InO48RuSn16Zr6 (No. 162) by r²SCAN → cell volume per atom 12.1 Å³/atom
Na2S·5H2O (No. 63) by derived from HSE06, and from the study of self-trapping (r²SCAN+rVV10, with the carrier's self-interaction removed) → computed energy gap minus the level depth of the self-trapped hole polaron 3.05 eV
C2Hf3Pt2 (No. 166) by r²SCAN → shear modulus of elasticity 76 GPa, E 201 GPa
LiCaPtIn (F-43m) by r²SCAN → theoretical density 7.58 g/cm³, energy above the lowest-energy combination of other phases 68 meV per atom, energy of cohesion 3.62 eV/atom, density of states at the Fermi level 0.52 per eV per atom
B3RuTi (No. 166) by r²SCAN (remark: the magnetic order is undecided) → magnetic moment 0.00 μ_B/atom
Ir8TlW (No. 65) by r²SCAN → theoretical density 19.67 g/cm³, energy above the lowest-energy combination of other phases 106 meV per atom, energy of cohesion 6.75 eV/atom, density of states at the Fermi level 0.65 per eV per atom
ZnC2O4·2H2O (C2/c) by r²SCAN → theoretical density 2.56 g/cm³, energy above the lowest-energy combination of other phases 33 meV per atom, energy of cohesion 4.53 eV/atom
Zn8Ga2O11 (P-3m1) by r²SCAN → heat of formation -1.63 eV/atom
AgAuHfMgO4 (No. 51) by r²SCAN → cell volume per atom 13.5 Å³/atom
GeSn3Te4 (No. 160) by r²SCAN+rVV10 → shear modulus of elasticity 23 GPa, E 58 GPa
As2GeKLi (No. 119) by HSE06 → computed Eg 0.30 eV
NaCu2SbS4 (I-4) by HSE06+D3 → computed lowest direct bandgap 1.40 eV, computed band gap in the presence of spin-orbit coupling 1.39 eV, theoretical density 3.98 g/cm³, energy above the lowest-energy combination of other phases 78 meV per atom
TaPd2 (Cmcm), (110) surface by r²SCAN → γ_surf 2.19 J/m2
S4Y6Zn (No. 63) by r²SCAN → cell volume per atom 23.0 Å³/atom
neodymium(III) tungstate (No. 15) by HSE06 → cell volume per atom 14.7 Å³/atom; vs experimental value: volume 14.36 Å³/atom (293 K, diffraction)
Nb3O10Ru2 (No. 33) by r²SCAN → cell volume per atom 11.3 Å³/atom
(211) Co8Mn surface (No. 139) by r²SCAN → γ_surf 2.58 J/m2
HfIr2Mg (No. 225) by r²SCAN → theoretical density 15.25 g/cm³, energy above the lowest-energy combination of other phases -87 meV per atom, energy of cohesion 6.49 eV/atom, density of states at the Fermi level 0.05 per eV per atom
HfNTi3 (No. 31) by r²SCAN → computed Eg 0.00 eV
Y6Pd16Al7 (Fm-3m) by r²SCAN → theoretical density 8.01 g/cm³, energy above the lowest-energy combination of other phases 4 meV per atom, energy of cohesion 4.94 eV/atom, density of states at the Fermi level 0.58 per eV per atom
La4O4Te (No. 139) by r²SCAN+D4 → heat of formation -3.23 eV/atom
Mg2In4SeS7 (Cm) by r²SCAN+rVV10 → bulk elastic modulus 75 GPa
Cu2Ga (R3m) by PBEsol → magnetic moment 0.00 μ_B/atom
Y2ScTiGe2 (Cm) by r²SCAN → maximum magnetic moment on an individual atom 1.12 μ_B, μ0M 0.22 T, magnitude of the spin polarization at the Fermi level 55 %, energy of the lowest non-ferromagnetic order relative to the ferromagnetic state 26 meV per magnetic atom
NiTe3Ti (No. 186) by r²SCAN+rVV10 → heat of formation -0.49 eV/atom
Cs2PtZn (No. 164) by r²SCAN+rVV10 → theoretical density 5.93 g/cm³, energy above the lowest-energy combination of other phases 162 meV per atom, energy of cohesion 2.49 eV/atom, density of states at the Fermi level 0.31 per eV per atom
CsK3Lu4Hf4O16 (P-1) by r²SCAN → theoretical density 6.29 g/cm³, energy of cohesion 6.57 eV/atom
S2Sc2Te (No. 70) by r²SCAN → shear modulus of elasticity 33 GPa, E 83 GPa
Ge2Mg3Te2 (No. 164) by r²SCAN+rVV10 → cell volume per atom 26.9 Å³/atom
Ge5S8Te2 (No. 81) by DD-r²SCANH with spin-orbit coupling → computed Eg 3.42 eV
LuO3Ti perovskite by r²SCAN+U → maximum magnetic moment on an individual atom 0.68 μ_B, μ0M 0.21 T, energy of the lowest non-ferromagnetic order relative to the ferromagnetic state 4 meV per magnetic atom
BiCsO6RaTe (No. 131) by r²SCAN → magnetic moment 0.00 μ_B/atom